Simulation summary

- delafossite AgAlO2 (space group R-3m), +1.6% biaxial strain in the (10-10) plane: B1WC energy relative to the unstrained cell 7.118 meV/atom, mean in-plane stress, positive in tension 6.763 GPa
- SrSbAsO6 (space group P312): SevenNet-0 (machine-learned potential) elastic constant C44 37.55 GPa, Poisson's ratio (Hill average) 0.295, longitudinal speed of sound in a polycrystal 5.647 km/s, transverse speed of sound in a polycrystal 3.047 km/s, elastic Debye temperature 419.8 K
- CsNa2P (space group R3m): MS-B86bl volume 36.8 Å³/atom
- MgBe2As2 (space group P-3m1): HSE06 density 4.048 g/cm³, mean distance to the nearest neighbour 2.381 Å, lattice constant a 3.769 Å, lattice constant c 6.408 Å, mean distance from the As site to its 4 nearest neighbours 2.295 Å; vs lab value: a = 3.781 Å (Guinier powder X-ray diffraction)
- La4Zn3Ga (space group R-3m): HSEsol+SOC computed band gap 0.00 eV
- monoclinic InAl3AsSb3 (space group Cm, monoclinic), +2% equibiaxial strain in (001): r²SCAN lowest optical phonon at the zone centre (negative if imaginary) 45.23 cm⁻¹
- hexagonal YNi6P4 (space group P-6m2, hexagonal): TPSS density of states within about 0.4 eV of the Fermi level 0.520 states/eV per atom
- trigonal Ti4CP2N (space group P-3m1, trigonal): HSE06 (remark: doubtful: it includes the strain energy of another functional's geometry) energy of formation -1.35 eV/atom
- monoclinic Sc4TiO8 (space group C2/m, monoclinic), -1.5% equibiaxial strain in (010): PBEsol energy relative to the unstrained cell 4.411 meV/atom, mean in-plane stress, positive in tension -3.980 GPa
- orthorhombic Hf3Ag2AuZn6 (space group Immm, orthorhombic): PET-OMat-S (machine-learned potential) shear modulus (Hill average) 34.72 GPa, Young's modulus (Hill average) 94.15 GPa, highest zone-centre vibration of the computed cell 192.1 cm⁻¹, energy of mixing from HfAgZn2 and HfAuZn2 in the Fm-3m structure -0.242 meV/atom, Poisson's ratio (Hill average) 0.356, longitudinal speed of sound in a polycrystal 3.745 km/s
- cubic IrPTe (space group P213, cubic): HSE06 elastic constant C44 100.1 GPa, Poisson's ratio (Hill average) 0.225, longitudinal speed of sound in a polycrystal 5.628 km/s, transverse speed of sound in a polycrystal 3.353 km/s, elastic Debye temperature 419.8 K
- monoclinic HfSn2PtS8 (space group C2/m, monoclinic), +1.5% equibiaxial strain in (100): PET-OMAD-S (machine-learned potential) (remark: without LO-TO splitting) top optical phonon 326 cm-1
- monoclinic Si2O3 (space group P21/c, monoclinic): LAK computed smallest direct gap 1.306 eV
- orthorhombic V3MoSi2 (space group Fmm2, orthorhombic), lattice parameters set to Ta3MoSi2 values: r2SCAN+SOC density of states within about 0.2 eV of the Fermi level 1.060 states/eV per atom
- tetragonal PtAl4Sn (space group P4/mmm, tetragonal): r²SCAN density of states within about 0.2 eV of the Fermi level 0.238 states/eV per atom, Drude plasma energy (mean over directions) 4.516 eV, Drude plasma energy (in the basal plane) 4.368 eV, Drude plasma energy (along c) 4.798 eV, resistivity times mean free path, ρλ (mean over directions) 20.63 10⁻¹⁶ Ω m², resistivity times mean free path, ρλ (in the basal plane) 22.55 10⁻¹⁶ Ω m²
- orthorhombic KNa2P (space group Pmmn, orthorhombic): HSE03 (remark: doubtful) hole mass (harmonic mean over directions) 0.422 m_e